When CdMnSeTe in R3m, no. 160 (spins alternating (0001) planes) is calculated with GGA-PBEsol, the atomic volume is 28.9 Å³/atom.
When Sn3SiO8 in Pmm2, no. 25 is calculated with MACE-MPA-0 (machine-learned potential), the atomic volume is 11.4 Å³/atom.
Measurements on unstrained ZnS (10-layer polytype, P63mc) find a volume of 19.76 Å³/atom (diffraction). When 10H-zinc sulfide (-1.5% uniaxial strain along [11-20]) is calculated with Stillinger-Weber (force field), the atomic volume is 19.7 Å³/atom.
Experiment gives Ti (P63/mmc) a volume of 17.66 Å³/atom (diffraction). When α-Ti in P63/mmc is calculated with EAM (force field), the atomic volume is 17.9 Å³/atom.